DFT results

Formula & Symmetry & Case & Functional & Remark & Result & measured \\
\hline
Ca1 O6 Pb1 Zr2 & P4mm & - & DFT-PBEsol & doubtful & hole effective mass m_h* harmonically averaged over directions 1.017 m_0 & - \\
RuNi & R-3m & - & DFT-PBEsol & - & average DOS within approximately ±0.2 eV of the Fermi level 1.300 states/eV per atom; mean magnitude of the group velocity on the Fermi surface 3.739 10⁵ m/s; direction-averaged ω_p 7.565 eV; basal-plane Drude plasma energy ħω_p 7.970 eV; bare c-axis plasma frequency ω_p,c 6.682 eV; ⟨ρλ⟩ (orientational average) 4.614 10⁻¹⁶ Ω m² & - \\
NaMoO3 & R-3c & - & DFT (LDA) & - & average DOS within approximately ±0.2 eV of the Fermi level 0.215 states/eV per atom & - \\
Ba1 F2 I2 Mg1 & Cm & - & PET-MAD-S 1.6 (machine-learned potential) & - & B_0 28 GPa & - \\
Al4PAs2Sb & Amm2 & - & PET-OMat-S (machine-learned potential) & - & B_0 63 GPa & - \\
Al5 N1 P4 & Imm2 & uniaxially strained by +0.8% along [010] & PET-OMAD-S (machine-learned potential) & - & volume 18.0 Å³ per atom & - \\
Al7 As4 Sb3 & R3m & - & revTPSS & - & average electron effective mass 0.11 m_0 & - \\
LaScO3 & R-3c & - & PW91 & - & heat of formation -3.62 eV per atom & - \\
InS & - & sheet & PET-MAD-S 1.6 (machine-learned potential) & - & mean in-plane stiffness (2D Young's modulus) 56.65 N/m & - \\
Au2 P1 Pb1 Sb1 & Amm2 & - & DFT-PBEsol & - & volume 25.2 Å³ per atom & - \\
AgHgPS3 & Cc & - & PET-OMAD-S (machine-learned potential) & - & isotropic shear modulus μ (Hill approximation) 15.61 GPa; Hill-averaged Young's modulus 41.02 GPa; ν_H 0.314; longitudinal sound speed in the polycrystalline material 3.164 km s⁻¹; speed of sound (shear waves, polycrystal) 1.649 km s⁻¹; elastic Debye temperature θ_D 199.1 K & - \\
As1 Ca1 I1 Mg1 & Pmm2 & - & GW (G0W0 from PBE) & - & calculated electronic band gap 1.96 eV & - \\
W3Nb2 & C2/m & on the lattice of W3Mo2 & DFT-PBE & - & average DOS within approximately ±0.2 eV of the Fermi level 0.457 states/eV per atom & - \\
vanadium dioxide & Pnma & - & DFT-PBEsol & - & net magnetic moment μ 0.33 μB/atom & - \\
Ge1 Mg2 O6 Sn1 & R3 & [0001], [11-20] shear strain component = +0.75% & DFT-PBE & - & mean nearest-neighbour distance 1.976 Å; d_min(O–first shell) 1.897 Å; largest O–ligand distance in the first coordination shell 2.266 Å & - \\
Nb & Im-3m & - & DFT (r2SCAN) & - & volume 18.3 Å³ per atom & volume 18.07 Å³/atom (diffraction) \\
B8 Cr1 W1 & C2/m & - & MACE-MPA-0 (machine-learned potential) & - & volume 8.1 Å³ per atom & - \\
cubic aluminum antimonide & - & - & PET-MAD-S 1.6 (machine-learned potential) & - & volume 29.6 Å³ per atom & volume 28.86 Å³/atom (diffraction) \\
Cl3 N1 Sr3 & Pm-3m & - & DFT-PBEsol & - & lowest optical phonon frequency at Γ (imaginary shown as negative) -119.6 cm⁻¹; refractive index difference n_e − n_o 0.000 & - \\
Al1 N3 Sc2 & I4/mmm & - & DFT (LDA) & - & volume 10.1 Å³ per atom & - \\
HfTiNb2O8 & I-42m & - & DFT (LDA) & - & net magnetic moment μ 0.05 μB/atom & - \\
Bi4PO4I & C2/m & - & PBE+D3 & - & B_0 48 GPa & - \\
Ge4 Si3 Sn1 & Amm2 & -3% biaxial strain parallel to (001), zero out-of-plane strain & GFN1-xTB (tight binding) & without LO-TO splitting & highest optical phonon frequency at Γ 378 cm⁻¹ & - \\
wurtzite mercury sulfide & - & uniaxially strained by -2.4% along [11-20] & Stillinger-Weber (force field) & - & lowest optical phonon frequency at Γ (imaginary shown as negative) 54.13 cm⁻¹ & - \\
Ge4SSe3 & Pm & -1% biaxial strain in the (001) plane & DFT (LDA) & - & average electron effective mass 0.23 m_0 & - \\
Al1 As2 Ga3 P2 & Amm2 & uniaxially strained by -2.4% along [010] & PBEsol+D3(BJ) & doubtful: it includes the strain energy of another functional's geometry & energy difference ΔE with respect to the unstrained lattice -1.673 meV per atom & - \\
Hg1 Se2 Zn1 & P3m1 & - & r2SCANh & - & calculated minimum direct band gap 0.834 eV & - \\
vaterite calcium carbonate (Ama2 model) & - & ε_biax = +2% in the (001) plane & DFT-PBE & - & volume 13.1 Å³ per atom & unstrained CaCO3 (Ama2): volume 12.22 Å³/atom (diffraction) \\
Ga1 In3 S6 & R3 & uniaxially strained by +1.5% along [11-20] & MS2 & - & calculated electronic band gap 0.61 eV & - \\
Ag1 Mg1 & R-3m & - & DFT-PBEsol & - & C33 142.1 GPa; C44 24.85 GPa; ν_H 0.360; longitudinal sound speed in the polycrystalline material 4.028 km s⁻¹; speed of sound (shear waves, polycrystal) 1.885 km s⁻¹; elastic Debye temperature θ_D 240.7 K & - \\
Co3 Ni1 Si8 & Cmmm & +2% strain along [010], no Poisson relaxation & DFT-PBEsol & - & mean nearest-neighbour distance 2.309 Å; d_min(Co–first shell) 2.300 Å; largest Co–ligand distance in the first coordination shell 2.324 Å & - \\
Al1 B3 N4 & R3m & pressure: 4.5 GPa & PBE+D3(BJ) & - & average high-frequency dielectric constant 4.807 & - \\